| formula | space group | system | theory | remark | result | lab value |
|---|---|---|---|---|---|---|
| Al2S3 (aluminium sulfide) | R-3c | neutral missing Al atom (V_Al), 40-atom cell | PBE+D3(BJ) | - | computed largest energy gap near the Fermi level 2.345 eV; computed HOMO-LUMO energy gap ΔE_HL 0.000 eV | undoped Al2S3 (wurtzite): band gap = 4.1 eV (298 K) |
| Co (cobalt) | - | (0001) slab, about 12 Å thick | PW91 | - | net magnetic moment μ 1.60 μB/atom | - |
| zincblende mercury selenide | - | (1 1 0)-oriented surface, 4.3 Å film | SCAN | - | E_vac − E_VBM 5.52 eV | HgSe (F-43m): ionisation energy = 5.8 eV (photoelectric threshold) |
| AlSe (aluminum monoselenide) | C2/m | two-dimensional structure, 1 layer | r²SCAN+D3(BJ) | - | directional harmonic mean hole mass ⟨1/m_h*⟩⁻¹ 0.754 mₑ | - |
| ordered Sn0.5Ge2Si0.5N4 | C2/m | neutral Si antisite on the Ge site (Si_Ge) (6-fold site), 28-atom cell, from the pure elements | SevenNet-l3i5 (machine-learned potential) | - | formation enthalpy -2.13 eV | - |
| CuSn4AuBi4 | C2 | (100) surface, 13.2 Å film | PBEsol | - | work function 4.16 eV | - |
| Zr2Ba2N3F3 | P-4m2 | neutral missing N atom (V_N) (6-fold site), 30-atom cell, from the pure elements | SevenNet-0 (machine-learned potential) | - | formation enthalpy 4.17 eV | - |
| ordered W0.5Mo0.5Se2 | Pmmn | two-dimensional structure, 2 layers | LDA | - | EA 4.11 eV | - |
| rock-salt InN | Fm-3m | - | PBE | - | electronic density of states near the Fermi level (within about 0.4 eV) 0.022 states/eV per atom | - |
| Ce | Fm-3m | - | r²SCAN+SOC | - | V/N 25.4 Å³ per atom | Ce (P63/mmc): volume = 34.38 Å³/atom (diffraction) |
| ferroelectric LiNbO3 | R3c | (11-20) surface, 7.6 Å film | LDA | - | surface energy σ 1.47 J m-2 | - |
| low cristobalite (silica) | - | neutral missing Si atom (V_Si), 24-atom cell, Si-rich | PBE+D4 | doubtful: it includes the strain energy of another functional's geometry | formation enthalpy 15.68 eV | - |
| CSi3 | P3m1 | - | SCAN | - | electronic density of states near the Fermi level (within about 0.4 eV) 0.127 states/eV per atom | - |
| WTiO5 | Pmn2_1 | (1 0 0)-oriented surface, 9.4 Å film | WC | - | EA 5.59 eV | - |
| chalcopyrite magnesium silicon arsenide | I-42d | (1 1 0)-oriented surface, 8.4 Å film | HSEsol | - | E_vac − E_VBM 5.65 eV | - |
| SnPb2Se2Te | I4mm | - | PBEsol | - | cell length a 4.379 Å; lattice constant c 18.51 Å; crystallographic density D_x 7.660 g cm⁻³; average distance from each atom to its closest neighbor 3.013 Å; mean separation ⟨d⟩ between tellurium and its 6 closest neighbors 3.126 Å | - |
| TaMoSe4 | P-6m2 | neutral Se vacancy (next to 3 Ta), 24-atom cell, from the pure elements | PBE+D3(BJ) | - | formation enthalpy 2.94 eV | - |
| AuGa | - | (001) film, about 10 Å thick, with Al for the outermost Ga | PBE | - | average distance from each atom to its closest neighbor 2.617 Å; separation of the outermost nuclei along the surface normal 8.121 Å; d_NN between a substituted site and the rest of the film 2.543 Å | - |
| α-Ga2O3 | R-3c | - | r²SCAN+rVV10 | - | computed minimum vertical band gap 3.688 eV | smallest direct gap = 5.3 eV (α (corundum)) |
| 2H-SiC | P63mc | (11-20) surface, 10.8 Å film, hydrogen-capped | PBEsol | - | computed energy gap 2.63 eV | bulk SiC (2H, P63mc): band gap = 3.3 eV |
| WTi2Si6 | C222 | - | PBE | - | electronic density of states near the Fermi level (within about 0.4 eV) 0.299 states/eV per atom | - |
| HfZrTi2O8 | Cmm2 | Bi substituting for Hf, 1 in 4 | MACE-MPA-0 (machine-learned potential) | - | ΔE_sub 7.72 eV | - |
| ST12 germanium | - | (0 0 1)-oriented surface, 7.0 Å film, hydrogen-capped | PBEsol | - | surface energy referenced to the bulk and molecular H2 0.501 J m-2 | - |
| Ba3N | P-31m | neutral B interstitial, 24-atom cell, Ba-rich | r2SCAN | - | formation enthalpy 0.39 eV | - |